Crystal  Space group  observed  Theory  Remark  Cell volume per atom [Å3/atom]
Ba2Sn2Hf3ZrO12  Cm  -  MACE-MPA-0+D3(BJ) (machine-learned potential)  -  14.7
PdNi2  P-3m1  -  GGA-PBEsol  -  12.0
TaW2Mo3  Cmm2  -  MACE-MPA-0 (machine-learned potential)  -  16.2
Th2Se3S3  Pm  -  MACE-MPA-0+D3(BJ) (machine-learned potential)  -  26.4
Co2SiO4  Fd-3m  Co2SiO4 (Pnma): volume = 10.56 Å³/atom (300 K, diffraction)  GGA-PBEsol  -  9.3
ordered Sc0.5In0.5N  P4/mmm  -  PET-OMAD-S (machine-learned potential)  -  11.9
Mg2Be4P3N  Cm  -  GGA-PBEsol  -  12.6
InGa2AlO6  R3  -  GGA-PBEsol  -  10.1
alpha-quartz germanium dioxide  -  volume = 13.53 Å³/atom (diffraction)  MACE-MPA-0 (machine-learned potential)  -  14.4
Au3AgCu2Sn2  Pm  -  PET-OMAD-S (machine-learned potential)  -  17.1
ordered GeS0.5Te0.5  Cm  -  GGA-PBEsol  -  22.6
HfTa2WO8  P-1  -  PET-OMat-S (machine-learned potential)  doubtful: it relaxed to a cell whose proportions differ from the given one's by over 8%  12.4
PdNiSeTe  P3m1  -  GGA-PBE  -  18.9
MgCdS2  P3m1  -  GGA-PBEsol  -  23.7
Al2PAs  Pmc21  -  GGA-PBEsol  -  21.6
In4Te2SeS  Cm  -  r²SCAN+D3(BJ)  -  31.9
PbSiGe2  R3m  -  PET-OMAD-S (machine-learned potential)  -  26.1
TiTa  Cmmm  -  GGA-PBEsol  -  17.1
Al3GaTeSeS2  P1  -  LDA  -  24.9
MoP (molybdenum phosphide)  P6_3/mmc  MoP (P-6m2): volume = 14.35 Å³/atom (diffraction)  LDA  -  13.9
MoSiC2  P6_3mc  -  GGA-PBEsol  -  11.5
AuHg3S2  Pmma  -  PBE+D3(BJ)  -  23.7
ordered Zr0.5Ti0.5O2  I4_1/amd  -  PET-OMat-S (machine-learned potential)  -  12.6
Sn4Si7Ge  Cm  -  PBE+D3(BJ)  -  24.9
MgMn6Al3As3  P-6m2  -  GGA-PBE  -  14.4
ordered Mg0.2Hg0.8Te  I-4m2  -  PET-MAD-S 1.6 (machine-learned potential)  -  35.2
In2AsSb  P-4m2  -  LDA  -  30.5
TaSi  P6_3/mmc  -  LDA  -  20.1
MnCoAs  P4/nmm  -  GGA-PBEsol  -  12.6
Sc2TiSiO7  Cm  -  MACE-MPA-0 (machine-learned potential)  -  12.7
quartz (silica)  P3_221  volume = 12.58 Å³/atom (diffraction)  MACE-MPA-0+D3(BJ) (machine-learned potential)  -  12.6
Ga3Al2InSb6  Cm  -  GGA-PBEsol  doubtful: the cells may differ in a second way, such as a distortion that only some of them made, so their differences needn't come from the stated change  23.5